Simulation summary

crystal; symmetry; case; theory; theoretical band gap [eV]; measured
CaCN₂ (calcium carbodiimide); R3̄m; -; PBEsol; 3.51; -
InGaAsP; Pmm2; -; PBEsol; 0.26; -
Ag₅CuGaSn; Pmm2; -; revPBE; 0.00; -
HfZr₂TiS₈; P4̄2m; -; PBEsol; 0.59; -
LiBiHfTiO6; F-43m; -; LDA+U; 1.27; -
GaAlSe₃; C2/m; pressure: 0.5 GPa; HSE06@PBE; 0.96; -
HfZrO4; P-3m1; -; HSE06@PBE; 6.03; -
GaInN2; R-3m; -; r2SCAN; 1.04; In0.5Ga0.5N (alloy, wurtzite, P63mc): band gap 1.75 eV (film, 295 K, optical absorption)
Fe4Co3Ni; Cmmm; +1.5% shear strain between [100] and [010]; PBEsol; 0.00; -
HfSeS; -; sheet; HSE06@PBE; 1.53; -
Al₆PAs₃Sb₂; Pmm2; uniaxial strain ε = -2.4% along [010]; LDA; 0.54; -
La₅In₃; P6₃/mcm; -; RPBE; 0.00; -
MnP-type PtGe; Pnma; -2.4% biaxial strain in the (001) plane; LDA; 0.00; unstrained PtGe (Pnma): band gap 0 eV (a metal, no gap)
PbSnP₂; R3m; +1.5% biaxial strain parallel to (0001); r2SCAN+D3(BJ); 0.77; -
rutile GeO2; P42/mnm; -; PBEsol; 1.15; band gap 4.68 eV (rutile, 10 K, optical absorption)
TiTaNbCo₉; P4mm; -0.8% biaxial strain parallel to (100); PBE; 0.00; -
Ga₃AlAs₄; Fmm2; -; HSE06@PBE; 1.53; Ga0.75Al0.25As (alloy, F-43m): band gap 1.81 eV (film, 300 K, direct, reflectivity)
Ca₂AgPb; Amm2; keeping the Ca₂AgSn lattice; PBEsol; 0.00; -
ScNbC₂; R3̄m; +0.5% biaxial strain parallel to (0001); PBE; 0.00; -
GeIn2Te4; -; sheet, -1.5% biaxial strain in its plane; r2SCAN; 0.00; -
Cu2PbPAs; P4mm; at 4 GPa; PBE; 0.00; -
SnPtS₄; P3̄m1; -; LDA; 0.40; -
α-quartz SiO2; P3221; -; LDA; 5.78; band gap 9.0 eV (quartz, approximate)
SrPbAsI; Pmm2; pressure: 0.5 GPa; HSE06; 0.65; -